Simulation summary

crystal; space group; theory; remark; result; measured
rock-salt YbS; -; PET-OMat, harmonic, on a structure that the potential relaxed and DFT didn't; without LO-TO splitting; maximum zone-center phonon frequency (no LO-TO splitting) 270 cm^-1; zone-centre TO phonon 203 cm⁻¹ (77 K, IR)
rutile ZnF2; P42/mnm; r²SCAN+rVV10; the highest polar mode's; TO(Γ) frequency 401 cm^-1; -
sillenite-type Bi12SiO20; -; BLYP; -; B0 38 GPa; bulk modulus 63 GPa (powder, synchrotron X-ray diffraction under pressure)
Ni2Si; Pnma, orthorhombic; LAK; -; formation energy from the elements -0.40 eV per atom; formation enthalpy -132 kJ/mol, or -0.455 eV/atom (anti-PbCl2 type, low-temperature form, 298 K)
Sr2YbNbO6; P2_1/c, monoclinic; r²SCAN, corrected for spin-orbit coupling; -; formation energy from the elements -3.31 eV per atom; -
perovskite KMgF3; Pm-3m; HSE06 hybrid DFT; the highest polar mode's; TO(Γ) frequency 443 cm^-1; -
rock-salt ZrC; Fm-3m, cubic; r2SCAN meta-GGA; -; unit cell dimension a 4.711 Å; a = 4.693 Å (fcc)
ZrSiS; P4/nmm, tetragonal; HSEsol; -; "second-order elastic constant C33 261 GPa; second-order elastic constant C44 98.9 GPa; second-order elastic constant C66 144 GPa"; -